{"formula": "Sn2Ni3Pt3", "sg": "#115", "xc": "PET-OMat-S (machine-learned potential)", "formation energy [eV/atom]": -0.3}
{"formula": "InB5N5P", "sg": "#156", "xc": "DFT-LDA", "remark": "doubtful: it includes the strain energy of another functional's geometry", "formation energy [eV/atom]": -0.3}
{"formula": "HfSiC2", "sg": "#186", "xc": "GGA-PBE", "remark": "doubtful: it includes the strain energy of another functional's geometry", "formation energy [eV/atom]": 0.0}
{"formula": "Al3B5N8", "sg": "#25", "xc": "rev-vdW-DF2", "formation energy [eV/atom]": -1.0}
{"formula": "VTiSi4", "sg": "#38", "xc": "GGA-PBE", "remark": "doubtful: it includes the strain energy of another functional's geometry", "formation energy [eV/atom]": -0.4}
{"formula": "MnCr2As3", "sg": "#164", "xc": "GGA-PBE", "remark": "doubtful: it includes the strain energy of another functional's geometry", "formation energy [eV/atom]": -0.2}
{"formula": "NbTi4C2N3", "sg": "#160", "xc": "DFT-LDA", "formation energy [eV/atom]": -1.8}
{"formula": "GeSi5N8", "sg": "Pm", "xc": "optB88-vdW", "formation energy [eV/atom]": -1.1}
{"formula": "GeSi9", "sg": "#82", "xc": "SevenNet-0 (machine-learned potential)", "formation energy [eV/atom]": 0.0}
{"formula": "PdIn", "sg": "R-3m", "xc": "revPBE", "remark": "doubtful: it includes the strain energy of another functional's geometry", "formation energy [eV/atom]": -0.3, "observed": "PdIn (Pm-3m): formation enthalpy = -122.8 kJ/mol, or -0.6364 eV/atom (powder, 320 K, liquid-tin solution calorimetry)"}
{"formula": "wurtzite ZnS", "sg": "P63mc", "case": "started as wurtzite", "xc": "RPBE", "remark": "doubtful: it includes the strain energy of another functional's geometry", "formation energy [eV/atom]": -0.7, "observed": "ZnS (F-43m): formation enthalpy = -205.98 kJ/mol (298 K, more stable of two crystalline forms)"}
{"formula": "ScTi4TaGa8", "sg": "C2/m", "xc": "GGA-PBEsol", "remark": "doubtful: it includes the strain energy of another functional's geometry", "formation energy [eV/atom]": -0.5}